Sr2ZrRuO6 (P4/mmm) by SCAN (remark: doubtful: it includes the strain energy of another functional's geometry) => enthalpy of formation -2.81 eV per atom
rhombohedral Sb, -2% (0001) biaxial strain by PBE+D3 (remark: without LO-TO splitting) => highest-frequency Γ mode without LO–TO splitting 147 cm-1 [observed: unstrained Sb (A7 (Sb-I), R-3m): highest zone-centre phonon 149.8 cm⁻¹ (300 K, Raman spectroscopy)]